Calculated properties

L12-ordered CrPt3
functional: PBEsol
lattice parameter a: 3.860 Å
density ρ: 18.39 g/cm³
average distance from each atom to its closest neighbor: 2.730 Å
average nearest-neighbor distance around Pt (CN = 12): 2.730 Å
measured: a = 3.874 Å (quoted Cr-Cr distance along the cube edge)

Co8In (I4/mmm)
functional: PBEsol
lattice parameter a: 7.576 Å
unit cell dimension c: 3.558 Å
density ρ: 9.536 g/cm³
average distance from each atom to its closest neighbor: 2.363 Å
shortest interatomic distance: 2.327 Å

CdZn3S4 (P-4m2), Sb substituting for Zn (site 1 of 2), 1 in 12
functional: r2SCAN
lattice parameter a: 3.906 Å
unit cell dimension c: 11.34 Å
average distance from the dopant site to its 4 nearest neighbors: 2.730 Å
per-atom volume change ΔV/V_0: 3.421 %

KNa2SbCl6 (R3)
functional: PBEsol
lattice parameter a: 7.151 Å
unit cell dimension c: 19.05 Å

4Hb-TaSe2 (P63/mmc)
functional: r2SCAN+rVV10
lattice parameter a: 3.470 Å
unit cell dimension c: 25.26 Å
measured: a = 3.46, c = 25.18 Å (4H(b))

Ca2Pd3Sb (P63/mmc)
functional: r2SCAN
lattice parameter a: 5.640 Å
unit cell dimension c: 8.748 Å

Zr3TiN4 (I4/mmm), O substituting for N (next to 1 Ti and 5 Zr), 1 in 16
functional: r2SCAN
lattice parameter a: 4.519 Å
unit cell dimension c: 9.028 Å
average distance from the dopant site to its 6 nearest neighbors: 2.345 Å
per-atom volume change ΔV/V_0: 0.173 %

stishovite (SiO2), Se at the Si position, 1 in 8
functional: r2SCAN
lattice parameter a: 4.260 Å
unit cell dimension c: 2.730 Å
average distance from the dopant site to its 6 nearest neighbors: 1.962 Å
per-atom volume change ΔV/V_0: 5.965 %

C15 TiCo2 (Fd-3m), Pb substituting for Co, 1 in 16
functional: r2SCAN
remark: doubtful: the cells may be in different spin or electronic states, so their differences needn't come from the stated change
lattice parameter a: 6.796 Å
average distance from the dopant site to its 6 nearest neighbors: 2.544 Å
per-atom volume change ΔV/V_0: 10.24 %

Zr2PtPdAl2 (P-6m2), Ag at the Pd position, 1 in 6
functional: r2SCAN
remark: doubtful: the cells may differ in a second way, such as a distortion that only some of them made, so their differences needn't come from the stated change
lattice parameter a: 4.507 Å
unit cell dimension c: 5.944 Å
average distance from the dopant site to its 11 nearest neighbors: 2.945 Å
per-atom volume change ΔV/V_0: 1.173 %

KAg2VO4 (I-42m)
functional: HSE06
lattice parameter a: 5.824 Å
unit cell dimension c: 7.474 Å
density ρ: 4.844 g/cm³
average distance from each atom to its closest neighbor: 2.016 Å
average nearest-neighbor distance around Ag (CN = 4): 2.335 Å

Ru2PtNiSi4 (Amm2)
functional: r2SCAN
lattice parameter a: 3.419 Å
lattice parameter b: 6.018 Å
unit cell dimension c: 10.14 Å
density ρ: 9.044 g/cm³
average distance from each atom to its closest neighbor: 2.389 Å
average nearest-neighbor distance around Ru (CN = 6): 2.473 Å

Ba2HfSe4 (P2_1/m)
functional: r2SCAN
lattice parameter a: 7.460 Å
lattice parameter b: 7.299 Å
unit cell dimension c: 9.194 Å
interaxial angle β in the conventional cell: 108.6 degrees

kotulskite (PdTe) (P63/mmc), Zr substituting for Pd, 1 in 16
functional: r2SCAN
lattice parameter a: 4.204 Å
unit cell dimension c: 5.789 Å
average distance from the dopant site to its 8 nearest neighbors: 2.913 Å
per-atom volume change ΔV/V_0: 1.947 %

MgAg2GeSe4 (I-4)
functional: r2SCAN
lattice parameter a: 6.029 Å
unit cell dimension c: 11.37 Å

Fe9PtPd2 (P-3m1)
functional: PBEsol
lattice parameter a: 5.182 Å
unit cell dimension c: 6.368 Å
density ρ: 10.21 g/cm³
average distance from each atom to its closest neighbor: 2.589 Å
shortest interatomic distance: 2.588 Å